{"compound": "BeZn4S3Te2", "space_group": "R3m", "system": "(11-20) surface, 3.9 Å film", "method": "LDA", "ionization energy [eV]": 6.1}
{"compound": "monoclinic AgCrP2S6", "space_group": "P2/c", "system": "two-dimensional (2D) nanosheet, layer count 1", "method": "r2SCAN+rVV10", "remark": "not the ground state", "calculated band gap [eV]": 1.4, "measured": "bulk AgCrP2S6 (P2/c): optical gap 1.32 eV (300 K, absorption onset from transmission and reflection)"}
{"compound": "cubic Al2IrRh", "space_group": "Fm-3m", "system": "(110) surface, t_film = 4.2 Å", "method": "r²SCAN", "surface energy [J/m2]": 2.3}
{"compound": "Sc5Ge2Te2", "space_group": "Cmce", "method": "HSE06", "density of states within about 0.4 eV of the Fermi level [states/eV per atom]": 0.634}
{"compound": "CaV2O6", "space_group": "C2/m", "system": "Ta substituting for Ca, 16.7% Ta", "method": "r²SCAN", "net spin moment of the cell [μB]": 3, "largest spin moment on one atom [μB]": 0.722}
{"compound": "orthorhombic Cu3O4Sr", "space_group": "Cmmm", "system": "Cu-site In (site 1 of 2), 1/12 substitution", "method": "r²SCAN", "remark": "doubtful", "substitution energy [eV]": -0.3}
{"compound": "tetragonal Co5Ta4", "space_group": "I4/mmm", "method": "SevenNet-0 (machine-learned potential)", "elastic constant C44 [GPa]": 61.73, "Poisson's ratio (Hill average)": 0.389, "longitudinal speed of sound in a polycrystal [km/s]": 4.723, "transverse speed of sound in a polycrystal [km/s]": 2.013, "elastic Debye temperature [K]": 284.0}
{"compound": "orthorhombic ordered Ta0.75Nb0.25P", "space_group": "Imm2", "system": "neutral Nb vacancy, 32-atom supercell", "method": "r²SCAN", "density of states within about 0.4 eV of the Fermi level [states/eV per atom]": 0.330}
{"compound": "cubic Cr4ScW", "space_group": "F-43m", "method": "PBEsol", "density of states within about 0.4 eV of the Fermi level [states/eV per atom]": 0.746}
{"compound": "monoclinic Au4Y", "space_group": "C2/m", "system": "(110) surface, t_film = 10.6 Å", "method": "r2SCAN+SOC", "calculated band gap [eV]": 0.0}
{"compound": "cubic AgCd", "space_group": "Pm-3m", "system": "(110) surface, t_film = 11.7 Å", "method": "PET-MAD-S 1.6 (machine-learned potential)", "surface energy [J/m2]": 0.8}
{"compound": "rhombohedral BiSb2Te4", "space_group": "R-3m", "system": "two-dimensional (2D) nanosheet, layer count 1", "method": "LDA", "energy of formation [eV/atom]": 0.0}